First-principles data

compound, symmetry, system, method, remark, result, experiment
BiGaSe2Te, R3m, -, PET-MAD-S 1.6+D3(BJ) (machine-learned potential), -, volume 26.9 Å³ per atom, -
In7P3Sb4, R3m, -, GGA-PBEsol, -, volume 30.5 Å³ per atom, -
Cd7ZnS8, P3m1, +0.8% biaxial strain in the (11-20) plane, PET-OMat-S (machine-learned potential), -, volume 25.6 Å³ per atom, -
LaPd₃Se₄, Pm3̄n, -, vdW-DF-cx, doubtful: it includes the strain energy of another functional's geometry, energy of formation -0.82 eV per atom, -
LiAgCl₂, R3̄m, uniaxial strain ε = -1% along [0001], r2SCAN+rVV10, -, calculated band gap 3.07 eV, -
Nb3Au, Pm-3n, -, GGA-PBEsol, -, energy of formation -0.14 eV per atom, -
YSc₂InN₄, I4̄m2, "(001) in-plane biaxial strain of +2%, no out-of-plane cell relaxation", GGA-PBE, doubtful, mean electronic relative permittivity 10.69; long-wavelength refractive index (mean over directions) 3.269, -
Ti₃Ta₃Al₂C₄, P3m1, -, MACE-MPA-0 (machine-learned potential), -, energy of formation -0.74 eV per atom, -
Cu₂AlGaO₄, P3̄m1, at 3 GPa, GGA-PBEsol, -, lattice constant a 2.890 Å; lattice constant c 11.34 Å; density 5.827 g/cm³; mean distance to the nearest neighbour 1.867 Å; mean distance from the Al site to its 6 nearest neighbours 1.919 Å, -
Pb₃SnHf₂O₉, P4/mmm, -, PW91, doubtful, hole mass (harmonic mean over directions) 1.727 m_e, -
Pb3ZrNb2O9, P4mm, -, r2SCAN meta-GGA, -, density of states within about 0.4 eV of the Fermi level 0.284 states/eV per atom, -
Ba2SbVO6, P4/mmm, -, GGA-PBE, -, lattice constant a 4.082 Å; lattice constant c 8.286 Å; density 6.536 g/cm³; mean distance to the nearest neighbour 2.193 Å, -
GeSSe, P3m1, -, PET-OMAD-S+D3(BJ) (machine-learned potential), -, shear modulus (Hill average) 24.79 GPa; Young's modulus (Hill average) 63.38 GPa; elastic constant C11 139.5 GPa; elastic constant C12 52.23 GPa; elastic constant C13 22.74 GPa; elastic constant C33 42.01 GPa, -
Ge3Si3N8, P-6, -2% uniaxial strain along [0001], GGA-PBE, -, volume 11.6 Å³ per atom, -
In2Al3P2As3, Imm2, -, PET-MAD-S 1.6 (machine-learned potential), without LO-TO splitting, top optical phonon 418 cm⁻¹, -
T1-phase NaNbO3, Cmcm, -3% biaxial strain in the (001) plane, GGA-PBEsol, -, longest distance from Na to its first shell of neighbours 2.930 Å; strain normal to the (001) plane 1.497 %, -
Pb₂AlTaO₆, Fm3̄m, -, GGA-PBE, -, hole mass (harmonic mean over directions) 0.464 m_e; shear modulus (Hill average) 88.71 GPa; Young's modulus (Hill average) 227.0 GPa; elastic constant C11 261.1 GPa; elastic constant C12 127.0 GPa, -
cubic KNbO₃, -, (110) in-plane biaxial strain of -0.75%, HSE06@PBE, -, calculated band gap 3.35 eV, -
In, Im3̄m, -, GGA-PBEsol, doubtful, mean Fermi velocity 14.36 10⁵ m/s, -
Al4PAs3, Pmm2, -, PET-OMat-S (machine-learned potential), -, volume 22.8 Å³ per atom, -
rock-salt AgCl, Fm-3m, started as rocksalt, WC, -, volume 20.3 Å³ per atom, volume 21.33 Å³/atom (diffraction)
InGa₂P₃, I4̄m2, uniaxial strain ε = -3.6% along [100], MACE-MPA-0 (machine-learned potential), -, "energy relative to the unstrained cell 10.04 meV/atom; uniaxial stress, positive in tension -3.932 GPa", -
HfZr₂MoC₂N₂, Cm, (001) in-plane biaxial strain of +1.5%, r2SCAN meta-GGA, -, longest distance from C to its first shell of neighbours 2.492 Å; strain normal to the (001) plane -1.133 %, -
WSe2, -, sheet, SevenNet-0 (machine-learned potential), -, energy of formation -0.64 eV per atom, -
HfO₂, P4₂/nmc, "(001) in-plane biaxial strain of -3%, no out-of-plane cell relaxation", GGA-PBEsol, without LO-TO splitting, top optical phonon 738 cm⁻¹, unstrained HfO2 (P21/c): highest zone-centre phonon 773 cm⁻¹ (Raman scattering)
ZrTaSiGe, Pmm2, at 8 GPa, AM05, -, calculated band gap 0.00 eV, -
NiAgGa₂, Amm2, -, GGA-PBE, -, volume 17.3 Å³ per atom, -
Cs2HgSe, Pm-3m, -, HSE06@PBE, -, calculated band gap 0.95 eV, -
RbOs₂C₆, Fd3̄m, -, r2SCAN+rVV10, -, volume 18.8 Å³ per atom, -
Os, P6₃/mmc, at 6 GPa, GGA-PBEsol, -, density of states within about 0.2 eV of the Fermi level 0.559 states/eV per atom; mean Fermi velocity 8.144 10⁵ m/s, -
NbWS₄, -, "freestanding sheet, isotropic in-plane strain of +1.6%", GGA-PBEsol, without LO-TO splitting, top optical phonon 390 cm⁻¹, -
Li₂LuBiS₄, C2/m, -, SevenNet-l3i5+D3(BJ) (machine-learned potential), -, energy of formation -1.43 eV per atom, -